DFT-HSE06 gives Co4PdAl5 (101) [P4/mmm] (slab thickness = 8.3 Å) (remark: doubtful: it includes the strain energy of another functional's geometry) a surface energy σ of 1.64 J/m².

DFT-PBEsol gives a neutral K interstitial in K3CuC4N4 [R3c] (48-atom cell) a total spin moment per cell of 1 μ_B and a maximum site-projected spin moment of 0.039 μ_B.

DFT-HSE06 predicts that Ag2GeTe3 [Imm2] has a mean density of states in a window of roughly ±0.2 eV centred on EF of 0.119 states/eV per atom.

DFT-HSE06 gives Ta4WMn5 (110) [P4/mmm] (slab thickness = 8.5 Å) a calculated band gap of 0.00 eV.

DFT-PBEsol predicts that a neutral hafnium-on-rhodium antisite in Hf3Rh2CuGaAl2 [Cm] (27-atom simulation cell) has a mean density of states in a window of roughly ±0.4 eV centred on EF of 0.483 states/eV per atom.

r2SCAN+D3(BJ)-ATM gives CuTa2O6 (001) [P-1] (slab thickness = 11.9 Å) (remark: not the ground state) an electron affinity (EA) of 3.85 eV.

rev-vdW-DF2 gives FeAlGe (001) [P4/nmm] (slab thickness = 10.9 Å) (remark: doubtful: it includes the strain energy of another functional's geometry) a surface energy σ of 1.59 J/m².

DFT-r2SCAN predicts that the (001) surface of MoAl2 [Cmcm] (5.5 Å film) has a surface energy σ of 2.41 J/m².

DFT-HSE06 gives the (001) surface of rock-salt SrS [Fm-3m] (9.0 Å film) a calculated band gap of 3.60 eV. Experiment gives bulk SrS (face-centred cubic, Fm-3m) a band gap of 4.3 eV.

rVV10 gives a phosphorus atom occupying a selenium lattice site (site 3 of 5) in HfZr4Se10 [C2/m] (1 out of 30) a calculated maximum bandgap in the neighbourhood of the Fermi energy of 0.224 eV and a calculated E_gap (HOMO-LUMO) of 0.000 eV.

r2SCAN+SOC predicts that a neutral titanium-on-ruthenium antisite in Ti2RuPt5 [Pbam] (32-atom supercell, elemental reference states) (remark: doubtful: it includes the strain energy of another functional's geometry) has a formation energy E_f of -0.69 eV.

DFT-r2SCAN gives a lanthanum atom occupying a niobium lattice site in monoclinic InNbO4 (1 out of 4) a total spin moment per cell of 2 μ_B and a maximum site-projected spin moment of 0.405 μ_B.

DFT-HSE06 predicts that a neutral phosphorus-on-indium antisite (site 1 of 2) in In2GaP3 [Pmn21] (24-atom simulation cell) has a calculated E_gap (HOMO-LUMO) of 0.572 eV.

HISS gives the (11-20) surface of InVSe2 [P-6m2] (8.2 Å film) (remark: doubtful: it includes the strain energy of another functional's geometry) a surface energy σ of 0.68 J/m².

DFT-HSE06 predicts that ZrCuSn [P-6m2] has a mean density of states in a window of roughly ±0.2 eV centred on EF of 0.357 states/eV per atom.

SevenNet-0 (machine-learned potential) predicts that GdFe2B2 [I4/mmm] has a volume per atom of 12.7 Å³/atom.

DFT-r2SCAN gives the (10-11) surface of Zr10Ga6N [P-31m] (8.7 Å film) a surface energy σ of 1.86 J/m².

DFT-PBEsol gives Ru5Ni2Al7 [P4/mmm] a B0 of 203 GPa.

TASK gives a lithium atom occupying a silicon lattice site in Ru2Si [Pnma] (1 out of 8) a mean density of states in a window of roughly ±0.4 eV centred on EF of 0.799 states/eV per atom.

DFT-PBEsol gives Na3ErCl6 [P21/c] a maximum site-projected spin moment of 2.842 μ_B.

WC predicts that CdZnO2 (110) [Cmc21] (slab thickness = 9.1 Å) (remark: doubtful: the cells may differ in a second way, such as a distortion that only some of them made, so their differences needn't come from the stated change) has an E_vac − E_VBM of 5.35 eV.

HSE12 predicts that InAl2Sb3 (100) [C2] (slab thickness = 13.3 Å) has a calculated band gap of 1.48 eV.

DFT-HSE06 predicts that Cu3AsSe4 [Pmn21] (remark: doubtful: it includes the strain energy of another functional's geometry) has a heat of formation of -0.23 eV per atom. Experiment gives Cu3AsSe4 (I-42m) a formation enthalpy of -146.3 kJ/mol (powder, 298 K, EMF).

MN15 predicts that In substituting for Hg in CuHgF5 [P-1] (1 in 4) (remark: doubtful) has a calculated maximum bandgap in the neighbourhood of the Fermi energy of 2.461 eV and a calculated E_gap (HOMO-LUMO) of 2.461 eV.